Computed values

compound  space group  system  method  result  expt.
Br  Immm  -  r²SCAN+D3(BJ)  mass per unit volume 4.477 g/cm^3; average nearest-neighbor distance 2.598 Å; a-axis length 2.598 Å; lattice constant b 3.295 Å; lattice constant c 6.925 Å; minimum distance from Br to any other atom 2.598 Å  Br2 (orthorhombic, Cmce): density 4.05 g/cm³ (123 K)
VFe2Ge  I4/mmm, no. 139  -  GGA-PBEsol  mass per unit volume 8.650 g/cm^3; average nearest-neighbor distance 2.450 Å; a-axis length 3.920 Å; lattice constant c 5.877 Å; ⟨d⟩ from the Fe site to its 12 NNs 2.557 Å  -
GeTe2  Pa-3, no. 205  -  r²SCAN  mass per unit volume 5.817 g/cm^3; average nearest-neighbor distance 2.864 Å; a-axis length 7.207 Å; ⟨d⟩ from the Ge site to its 6 NNs 3.022 Å  -
PbSiGe2  Amm2, no. 38  -  r²SCAN  mass per unit volume 6.056 g/cm^3; average nearest-neighbor distance 2.491 Å; a-axis length 4.150 Å; lattice constant b 8.402 Å; lattice constant c 11.97 Å; ⟨d⟩ from the Pb site to its 4 NNs 2.697 Å  -
Ag2ZnBr4  Aem2, no. 39  -  GGA-PBEsol  mass per unit volume 5.058 g/cm^3; average nearest-neighbor distance 2.485 Å; a-axis length 8.209 Å; lattice constant b 8.012 Å; lattice constant c 11.99 Å; average distance from the Br site to its first coordination shell 2.507 Å  -
C26H10N4Se4  P-1, no. 2  -  r²SCAN+D3(BJ)  mass per unit volume 2.143 g/cm^3; average nearest-neighbor distance 1.253 Å; a-axis length 7.615 Å; lattice constant b 7.797 Å; lattice constant c 9.417 Å; ⟨d⟩ from the Se site to its 2 NNs 1.879 Å  -
Hf5In  Cmmm, no. 65  -  GGA-PBEsol  mass per unit volume 13.16 g/cm^3; average nearest-neighbor distance 3.077 Å; a-axis length 4.369 Å; lattice constant b 13.43 Å; lattice constant c 4.333 Å; ⟨d⟩ from the Hf site to its 12 NNs 3.105 Å  -
CuAlSeTe  R3m, no. 160  -  r²SCAN  mass per unit volume 4.985 g/cm^3; average nearest-neighbor distance 2.502 Å; a-axis length 4.145 Å; lattice constant c 19.95 Å; ⟨d⟩ from the Al site to its 4 NNs 2.558 Å  -
MgZnSnO4  Cm, no. 8  -  r²SCAN  mass per unit volume 5.093 g/cm^3; average nearest-neighbor distance 1.955 Å; a-axis length 11.11 Å; lattice constant b 3.268 Å; lattice constant c 5.139 Å; β angle of the conventional unit cell 107.7 degrees  -
CuAlS2  R3m  -  HSE  mass per unit volume 3.861 g/cm^3; average nearest-neighbor distance 2.308 Å; a-axis length 3.553 Å; lattice constant c 18.25 Å; ⟨d⟩ from the Cu site to its 4 NNs 2.349 Å  CuAlS2 (chalcopyrite, I-42d): density 3.47 g/cm³
Ta2FeIr3  Cmmm, no. 65  -  r²SCAN  mass per unit volume 18.84 g/cm^3; average nearest-neighbor distance 2.665 Å; a-axis length 3.855 Å; lattice constant b 11.91 Å; lattice constant c 3.818 Å; ⟨d⟩ from the Ta site to its 12 NNs 2.773 Å  -
In2Hf3N4  P-3m1, no. 164  -  r²SCAN  mass per unit volume 11.20 g/cm^3; average nearest-neighbor distance 2.279 Å; a-axis length 3.241 Å; lattice constant c 13.38 Å; ⟨d⟩ from the In site to its 6 NNs 2.336 Å  -
L12 YAl3  -  -  r²SCAN  mass per unit volume 3.700 g/cm^3; average nearest-neighbor distance 2.998 Å; a-axis length 4.240 Å; ⟨d⟩ from the Al site to its 12 NNs 2.998 Å  YAl3 (phase not stated): density 3.613 g/cm³ (X-ray density)
BAl5N5Sb  P3m1, no. 156  -  r²SCAN+rVV10  mass per unit volume 3.751 g/cm^3; average nearest-neighbor distance 1.877 Å; a-axis length 3.098 Å; lattice constant c 17.98 Å; average distance from the B site to its first coordination shell 1.450 Å  -
ordered SnS0.8Se1.2  C2/m, no. 12  -  r²SCAN+D3(BJ)  mass per unit volume 5.297 g/cm^3; average nearest-neighbor distance 2.624 Å; a-axis length 13.89 Å; lattice constant b 3.762 Å; lattice constant c 14.36 Å; β angle of the conventional unit cell 92.78 degrees  -
MgAuSb  F-43m, no. 216  +2% biaxial strain parallel to (001)  r²SCAN  mass per unit volume 8.280 g/cm^3; average nearest-neighbor distance 2.818 Å; distance from gold to the closest atom in its first coordination shell 2.818 Å; largest Au–ligand distance in the first coordination shell 2.818 Å; ε⊥ (normal to the (001) plane) -2.468 %  -
Au7Cu2  C2/m  -  r²SCAN  mass per unit volume 17.04 g/cm^3; average nearest-neighbor distance 2.753 Å; a-axis length 12.25 Å; lattice constant b 4.030 Å; lattice constant c 6.279 Å; β angle of the conventional unit cell 108.7 degrees  -
Co  Im-3m, no. 229  -  r²SCAN  mass per unit volume 8.903 g/cm^3; average nearest-neighbor distance 2.426 Å; a-axis length 2.801 Å; minimum distance from Co to any other atom 2.426 Å  a = 2.827 Å (bcc); Co (P63/mmc): density 8.7 g/cm³ (293 K)
Ti3S3Se2Te  P3m1, no. 156  -  r²SCAN+D3(BJ)  mass per unit volume 4.555 g/cm^3; average nearest-neighbor distance 2.497 Å; a-axis length 3.500 Å; lattice constant c 18.05 Å; average distance from the Ti site to its first coordination shell 2.468 Å  -
GaAl4N2As3  I-4m2, no. 119  -  r²SCAN  mass per unit volume 4.243 g/cm^3; average nearest-neighbor distance 2.164 Å; a-axis length 3.666 Å; lattice constant c 25.07 Å; ⟨d⟩ from the Ga site to its 4 NNs 2.368 Å  -
wurtz-stannite Ag2HgGeS4  -  -  HSE  mass per unit volume 5.489 g/cm^3; average nearest-neighbor distance 2.344 Å; a-axis length 7.839 Å; lattice constant b 7.136 Å; lattice constant c 6.675 Å; ⟨d⟩ from the Ag site to its 4 NNs 2.567 Å  a = 8.025, b = 6.868, c = 6.596 Å (on the paper's own axes); Ag2HgGeS4 (orthorhombic): density 5.629 g/cm³ (X-ray density)
Y2CuO4  I4/mmm, no. 139  -  GGA-PBEsol  mass per unit volume 5.997 g/cm^3; average nearest-neighbor distance 2.092 Å; a-axis length 3.826 Å; lattice constant c 11.55 Å; ⟨d⟩ from the Y site to its 8 NNs 2.409 Å  a = 3.86, c = 11.72 Å (powder, X-ray diffraction)
K3Ag2AuAs2  P1  -  HSE  mass per unit volume 4.963 g/cm^3; average nearest-neighbor distance 2.883 Å; a-axis length 6.078 Å; lattice constant b 7.921 Å; lattice constant c 9.935 Å  -
Al6P3AsSb2  P3m1, no. 156  -  r²SCAN  mass per unit volume 3.349 g/cm^3; average nearest-neighbor distance 2.434 Å; a-axis length 4.055 Å; lattice constant c 19.96 Å; ⟨d⟩ from the Al site to its 4 NNs 2.491 Å  -
NbMo3Se7Te  P3m1, no. 156  -  rev-vdW-DF2  mass per unit volume 6.865 g/cm^3; average nearest-neighbor distance 2.574 Å; a-axis length 3.370 Å; lattice constant c 26.09 Å; ⟨d⟩ from the Nb site to its 6 NNs 2.591 Å  -
Ru6Al5Si  Cmmm, no. 65  -  GGA-PBEsol  mass per unit volume 8.199 g/cm^3; average nearest-neighbor distance 2.537 Å; a-axis length 4.188 Å; lattice constant b 12.57 Å; lattice constant c 5.923 Å; ⟨d⟩ from the Ru site to its 14 NNs 2.735 Å  -
Au3In4Sn  P4mm, no. 99  -  r²SCAN  mass per unit volume 10.75 g/cm^3; average nearest-neighbor distance 3.013 Å; a-axis length 3.562 Å; lattice constant c 14.24 Å; average distance from the Au site to its first coordination shell 3.132 Å  -
CaYB2Se6  R-3, no. 148  -  r²SCAN  mass per unit volume 3.940 g/cm^3; average nearest-neighbor distance 2.137 Å; a-axis length 6.493 Å; lattice constant c 21.63 Å; average distance from the Se site to its first coordination shell 1.945 Å  -
MnRu  Pm-3m, no. 221  -  GGA-PBEsol  mass per unit volume 10.10 g/cm^3; average nearest-neighbor distance 2.554 Å; a-axis length 2.949 Å; ⟨d⟩ from the Ru site to its 8 NNs 2.554 Å  -
LaYO3  R3, no. 146  -  HSE  mass per unit volume 5.785 g/cm^3; average nearest-neighbor distance 2.281 Å; a-axis length 5.989 Å; lattice constant c 30.58 Å  -
ordered Zr0.5Ti0.5S3  P-1, no. 2  -  r²SCAN+D3(BJ)  mass per unit volume 3.505 g/cm^3; average nearest-neighbor distance 2.277 Å; a-axis length 6.154 Å; lattice constant b 6.175 Å; lattice constant c 9.551 Å; ⟨d⟩ from the S site to its 4 NNs 2.562 Å  -
ordered Hf0.6Ti0.4Se1.4Te0.6  P3m1, no. 156  -  r²SCAN+D3(BJ)  mass per unit volume 6.818 g/cm^3; average nearest-neighbor distance 2.660 Å; a-axis length 3.732 Å; lattice constant c 31.63 Å; ⟨d⟩ from the Ti site to its 6 NNs 2.633 Å  -